[GGA-PBEsol] Ta2NbAl9 (Fmmm, no. 69): formation energy per atom = -0.36 eV atom⁻¹
[HISS] ruthenium diboride (Pmmn, no. 59), (100)-plane biaxial strain: -1%: calculated Eg = 0.00 eV [experimental value: unstrained RuB2 (orthorhombic layered, puckered boron honeycomb, Pmmn): band gap 0 eV (metallic, no gap)]
[r²SCAN+D3(BJ)] AlCl3 (R-3), at 6 GPa (remark: without LO-TO splitting): ω_max(Γ) = 471 cm-1
[GW (G₀W₀@PBEsol)] VRh3 (Pm-3m), +2.4% uniaxial strain along [001]: DOS within ~0.2 eV of EF = 0.487 states/eV per atom, average band velocity magnitude at EF = 5.092 10⁵ m/s
[SOGGA] LaMnSi2 (Cmcm): net magnetic moment μ = 0.46 Bohr magnetons per atom [experimental value: saturation moment per atom 0.45 μB (powder, 4.2 K, magnetisation extrapolated to infinite field)]
[SevenNet-l3i5 (machine-learned potential)] In4AlN2As3 (R3m, no. 160): G_VRH = 21.11 GPa, Young's modulus (Voigt–Reuss–Hill average) = 57.12 GPa, C11 = 91.29 GPa, C12 = 50.87 GPa, C13 = 43.47 GPa, C33 = 130.3 GPa
[HSE] Ca2PtRh3 (R-3m, no. 166): average volume per atom = 17.8 Å3/atom
[GGA-PBEsol] MoRh2Zn (P4/mmm, no. 123): K0 = 238 GPa
[r²SCAN] HfCoNiSi3 (R3m, no. 160), external pressure of 6 GPa: average volume per atom = 14.0 Å3/atom
[PET-MAD-S 1.6 (machine-learned potential)] ordered CuS0.5Te0.5 (I-42d, no. 122) (remark: without LO-TO splitting): ω_max(Γ) = 321 cm-1
[GGA-PBEsol] ordered In0.25Ga0.25Al0.5P (Pmm2, no. 25): average volume per atom = 21.5 Å3/atom
[r²SCAN] ZrV2S3Se3 (P3m1, no. 156): DOS within ~0.2 eV of EF = 0.456 states/eV per atom, spin polarization near EF = 77.55 %, maximum local spin moment = 1.357 Bohr magnetons
[r²SCAN] CaZrGeO5 (C2/c, no. 15), (001)-plane biaxial strain: +0.8%: average ε∞ = 3.614, directionally averaged long-wavelength refractive index = 1.901
[r²SCAN] Rb4Na2AsP (P-6m2), on the lattice of K4Na2AsP (remark: without LO-TO splitting): ω_max(Γ) = 191 cm-1
[r²SCAN] ordered Zr0.5Ti0.5Sb (R-3m, no. 166): resistivity–mean free path product in the basal plane = 13.99 10⁻¹⁶ Ω m², ρ0 × λ (∥ c) = 14.01 10⁻¹⁶ Ω m²
[PBEsol+SOC] iridium trioxide (P6_322, no. 182): DOS within ~0.2 eV of EF = 0.629 states/eV per atom
[DFT-LDA] GeSi3 (Cmcm), -0.75% biaxial strain in the (001) plane: average volume per atom = 20.1 Å3/atom
[HSE] ordered CsAuZnTe0.5Se1.5 (Cm, no. 8): calculated density = 6.058 g/cm³, avg. NN distance rNN = 2.723 Å, lattice parameter a = 14.23 Å, lattice parameter b = 6.506 Å, c-axis lattice parameter = 6.846 Å, β (conventional cell) = 92.01 degrees
[GGA-PBEsol] Al2GeS (I-42d, no. 122) (remark: without LO-TO splitting): ω_max(Γ) = 388 cm-1
[HSE06+D3] COTe (R3m, no. 160): calculated Eg = 3.98 eV
[GGA-PBEsol] ordered PbS0.375Se0.5Te0.125 (R3m, no. 160) (remark: doubtful: the gap is so narrow that the bands may be inverted): directionally averaged hole effective mass (harmonic mean) = 0.099 mₑ
[GGA-PBEsol] LaAuOS (Cmme, no. 67): formation energy per atom = -2.06 eV atom⁻¹
[r²SCAN] TiAlH6 (R-3) (remark: doubtful: it relaxed to a cell whose proportions differ from the given one's by over 8%): DOS within ~0.2 eV of EF = 0.474 states/eV per atom, G_VRH = 24.40 GPa, Young's modulus (Voigt–Reuss–Hill average) = 59.90 GPa, C11 = 54.76 GPa, C12 = 6.32 GPa, C13 = 33.31 GPa
[SCAN] Ta4WRu3 (I4/mmm): average volume per atom = 15.7 Å3/atom
[PET-OMAD-S (machine-learned potential)] Hf4AlSnC2 (P-6m2, no. 187): formation energy per atom = -0.79 eV atom⁻¹
[GGA-PBEsol] TaIrAuNi (I-4m2, no. 119): average volume per atom = 14.5 Å3/atom
[r²SCAN] ordered In0.2Al0.8N (R-3m, no. 166), external pressure of 8 GPa: lowest optical phonon frequency at Γ (imaginary shown as negative) = 128.8 cm-1, Tr(κL)/3 at 300 K = 24.99 W/mK, lattice thermal conductivity perpendicular to the c axis at 300 K = 29.62 W/mK, lattice contribution to the c-axis thermal conductivity at 300 K = 15.73 W/mK, mean phonon thermal conductivity κph at 300 K, excluding phonon-isotope scattering = 25.03 W/mK
[PBEsol+D3(BJ)] CaLa2SnO6 (R3, no. 146): average ε∞ = 4.466, directionally averaged long-wavelength refractive index = 2.113, linear birefringence (e-ray index minus o-ray index) = -0.078
[GGA-PBEsol] ordered MgS0.6Se0.2Te0.2 (Imm2, no. 44): lowest optical phonon frequency at Γ (imaginary shown as negative) = 44.49 cm-1, average ε∞ = 4.655, directionally averaged long-wavelength refractive index = 2.158
[GGA-PBEsol] CaCuGa2Ge (I4mm, no. 107): resistivity ρ at 300 K = 11.1 μΩ-cm
[HSE] zinc-blende indium antimonide: calculated Eg = 0.26 eV [experimental value: band gap 0.17 eV (ZnS type, 298 K)]
[SevenNet-0 (machine-learned potential)] Nb9Fe2Ru (C2/m, no. 12), (001)-plane biaxial strain: +2%: lowest optical phonon frequency at Γ (imaginary shown as negative) = 22.67 cm-1